With r²SCAN+D3(BJ), we obtain for Bi$_2$Te$_2$Se (Cm) a bulk modulus B$_0$ of 28 GPa. Experimentally, Bi2Te2Se (alloy, R-3m) has a bulk modulus of 38.3 GPa (synchrotron powder diffraction). With N12-SX, we obtain for spinel manganese dioxide (remark: not the ground state) a maximum local spin moment of 2.715 μ_B. As measured, MnO2 (P42/mnm) has an ordered moment of 2.34 μB (for Mn). With DFT-r2SCAN, we obtain for Al incorporated on the Cu sublattice (Al$_{\mathrm{Cu}}$) in L1₁-ordered PtCu (1 in 16) a lattice parameter a of 2.732 Å, a length of lattice vector c of 12.68 Å, a mean distance between the dopant and its 12 nearest neighbours of 2.698 Å and a volumetric strain based on volume per atom of 0.372 %. Calculations on Cl incorporated on the O sublattice (Cl$_{\mathrm{O}}$) (5-fold site) in orthorhombic perovskite potassium niobium oxide (1 in 24) with DFT-r2SCAN yield a lattice parameter a of 4.237 Å, a b of 5.618 Å, a length of lattice vector c of 5.618 Å, a mean distance between the dopant and its 2 nearest neighbours of 2.506 Å and a volumetric strain based on volume per atom of 2.748 %.